- Na2CdSnS4 (C2), r2SCAN+rVV10 optimized structure: G0W0 and the Bethe-Salpeter equation, for the lowest exciton, which may be dark or indirect calculated optical bandgap 3.34 eV
- BiCdO2Cl (P2_1/m), r2SCAN+rVV10 optimized structure: G0W0 and the Bethe-Salpeter equation, for the lowest exciton, which may be dark or indirect calculated optical bandgap 4.29 eV
- Mn3Ta2O8 (I41/a), on the r2SCAN+U structure: r²SCAN+U with independent particles and HSE06's gap, where absorption reaches 1 per μm calculated optical bandgap 3.88 eV
- barium chromate(V) (Ba3Cr2O8) (R-3m), structure from r2SCAN with a Hubbard U correction: r²SCAN+U with independent particles and HSE06's gap, where absorption reaches 1 per μm calculated optical bandgap 2.32 eV
- ilmenite-type cobalt(II) titanate, structure from r2SCAN with a Hubbard U correction: r²SCAN+U with independent particles and G0W0's gap, where absorption reaches 1 per μm calculated optical bandgap 2.58 eV; vs measured: band gap = 2.36 eV (powder, UV-vis absorption)
- TlTaS3 (Pnma), geometry optimized with r2SCAN: G0W0 and the Wannier-Mott model, for the lowest exciton, which may be dark or indirect (remark: with the binding by the Wannier–Mott model) calculated optical bandgap 1.24 eV; vs measured: band gap = 0.78 eV (chain structure of edge-sharing double octahedra, powder, optical measurement)
- B1 silver(I) fluoride, single point on the HSE06 geometry: r²SCAN with independent particles and HSE06's gap, where absorption reaches 1 per μm (remark: by direct transitions alone, 1.60 eV above the indirect gap) calculated optical bandgap 3.09 eV; vs measured: band gap = 2.8 eV
- rock-salt BaSe (Fm-3m), on the r2SCAN+rVV10 structure: r²SCAN with spin-orbit coupling, by independent particles and with the shift to HSE06's gap, where absorption reaches 1 per μm (remark: by direct transitions alone, 0.21 eV above the indirect gap) calculated optical bandgap 2.88 eV; vs measured: band gap = 3.42 eV (NaCl structure, 2 K, indirect, X-Gamma)
- zinc arsenide (Zn3As2) (P4_2/nmc), geometry optimized with r2SCAN: G0W0 and the Wannier-Mott model, for the lowest exciton, which may be dark or indirect (remark: with the binding by the Wannier–Mott model) calculated optical bandgap 0.57 eV; vs measured: Zn3As2 (I41/acd): band gap = 1.0 eV
- sodium trititanate (Na2Ti3O7) (P2_1/m), geometry optimized with r2SCAN: r²SCAN with independent particles and HSE06's gap, where absorption reaches 1 per μm calculated optical bandgap 4.85 eV; vs measured: optical gap = 3.7 eV (pristine, undoped, UV-vis diffuse reflectance)
- BeAl2O4 (Pnma), on the r2SCAN structure: G0W0 and the Bethe-Salpeter equation, for the lowest exciton, which may be dark or indirect calculated optical bandgap 9.43 eV; vs measured: band gap = 9.0 eV (single crystal, 300 K, estimate from VUV reflection and luminescence excitation spectra)
- Pb2Nb2O3(SeO3)4 (C2/c), geometry optimized with r2SCAN: r²SCAN with independent particles and HSE06's gap, where absorption reaches 1 per μm calculated optical bandgap 3.90 eV; vs measured: Pb2Nb2O3(SeO3)4 (monoclinic): band gap = 3.15 eV
- T′-Nd2CuO4 (I4/mmm), on the r2SCAN+U structure: r²SCAN+U with independent particles and HSE06's gap, where absorption reaches 1 per μm (remark: by direct transitions alone, 0.88 eV above the indirect gap; 4f levels left out) calculated optical bandgap 3.21 eV
- KEuPSe4 (P2_1/m), r2SCAN+rVV10 optimized structure: r²SCAN+rVV10 with independent particles and HSE06's gap, where absorption reaches 1 per μm calculated optical bandgap 1.62 eV; vs measured: optical gap = 1.88 eV (at an unstated temperature)
- Cs2AgF4 (Cmce), geometry optimized with r2SCAN: r²SCAN with independent particles and HSE06's gap, where absorption reaches 1 per μm (remark: by direct transitions alone, 0.46 eV above the indirect gap) calculated optical bandgap 2.88 eV; vs measured: Cs2AgF4 (phase not stated): optical gap = 2.2 eV (optical absorption)
- RbTbSe2 (R-3m), on the r2SCAN+rVV10 structure: r²SCAN+rVV10 with independent particles and HSE06's gap, where absorption reaches 1 per μm (remark: by direct transitions alone, 0.81 eV above the indirect gap; 4f levels left out) calculated optical bandgap 3.50 eV
- lorandite (TlAsS2), r2SCAN+rVV10 optimized structure: G0W0 and the Wannier-Mott model, for the lowest exciton, which may be dark or indirect (remark: estimated for the indirect exciton, with the direct one at 2.49 eV, and with the binding by the Wannier–Mott model) calculated optical bandgap 2.31 eV; vs measured: band gap = 1.8 eV (lorandite)
- zinc-blende ZnS (F-43m), on the r2SCAN structure: r²SCAN with independent particles and HSE06's gap, where absorption reaches 1 per μm calculated optical bandgap 3.40 eV; vs measured: band gap = 3.6 eV (sphalerite)
- Pb5S2I6 (C2/m), r2SCAN+rVV10 optimized structure: r²SCAN+rVV10 with independent particles and HSE06's gap, where absorption reaches 1 per μm calculated optical bandgap 2.83 eV; vs measured: optical gap = 2.0 eV (single crystal, 298 K, approximate value, reflectance)
- Ag2PdO2 (Immm), on the r2SCAN structure: G0W0 and the Wannier-Mott model, for the lowest exciton, which may be dark or indirect (remark: estimated for the indirect exciton, with the direct one at 1.61 eV, and with the binding by the Wannier–Mott model) calculated optical bandgap 0.81 eV
- zinc-blende gallium phosphide (F-43m), geometry optimized with r2SCAN: r²SCAN with independent particles and HSE06's gap, where absorption reaches 1 per μm (remark: by direct transitions alone, 0.58 eV above the indirect gap) calculated optical bandgap 2.84 eV; vs measured: band gap = 2.26 eV (300 K)
- KSb (P2_1/c), r2SCAN+rVV10 optimized structure: G0W0 and the Wannier-Mott model, for the lowest exciton, which may be dark or indirect (remark: with the binding by the Wannier–Mott model) calculated optical bandgap 1.46 eV; vs measured: band gap = 0.9 eV
- marcasite-type ruthenium diarsenide, geometry optimized with r2SCAN: r²SCAN with independent particles and HSE06's gap, where absorption reaches 1 per μm (remark: by direct transitions alone, 0.61 eV above the indirect gap) calculated optical bandgap 1.56 eV; vs measured: band gap = 0.8 eV (powder, 300 K, optical reflectance)
- wurtzite gallium nitride (P6_3mc), geometry optimized with r2SCAN: r²SCAN with independent particles and HSE06's gap, where absorption reaches 1 per μm calculated optical bandgap 3.22 eV; vs measured: band gap = 3.4 eV (wurtzite, at Γ)
- K2CuNbS4 (Fddd), on the r2SCAN+rVV10 structure: r²SCAN+rVV10 with independent particles and HSE06's gap, where absorption reaches 1 per μm (remark: by direct transitions alone, 0.27 eV above the indirect gap) calculated optical bandgap 3.26 eV
- γ-tin nitride, geometry optimized with r2SCAN: G0W0 and the Wannier-Mott model, for the lowest exciton, which may be dark or indirect (remark: with the binding by the Wannier–Mott model) calculated optical bandgap 1.55 eV; vs measured: band gap = 1.55 eV (γ, spinel)
- ScSI (Pmmn), on the r2SCAN+rVV10 structure: r²SCAN+rVV10 with independent particles and HSE06's gap, where absorption reaches 1 per μm (remark: by direct transitions alone, 0.22 eV above the indirect gap) calculated optical bandgap 2.85 eV
- InSb2S4Cl (C2/m), on the r2SCAN+rVV10 structure: G0W0 and the Wannier-Mott model, for the lowest exciton, which may be dark or indirect (remark: with the binding by the Wannier–Mott model) calculated optical bandgap 2.30 eV; vs measured: band gap = 1.8 eV (UV-vis diffuse reflectance)
- orthorhombic cesium lead bromide, r2SCAN+rVV10 optimized structure: r²SCAN+rVV10 with independent particles and HSE06's gap, where absorption reaches 1 per μm calculated optical bandgap 2.73 eV
- chalcopyrite silver indium telluride, r2SCAN+rVV10 optimized structure: r²SCAN+rVV10 with independent particles and HSE06's gap, where absorption reaches 1 per μm calculated optical bandgap 1.09 eV; vs measured: band gap = 1.0 eV (approximate)
- chalcopyrite cadmium silicon arsenide, geometry optimized with r2SCAN: r²SCAN with spin-orbit coupling, by independent particles and with the shift to HSE06's gap, where absorption reaches 1 per μm calculated optical bandgap 1.57 eV; vs measured: band gap = 1.6 eV
- perovskite samarium scandate, geometry optimized with r2SCAN: G0W0 and the Bethe-Salpeter equation, for the lowest exciton, which may be dark or indirect (remark: 4f levels left out) calculated optical bandgap 6.33 eV; vs measured: SmScO3 (Pnma): band gap = 5.55 eV (film, ellipsometry)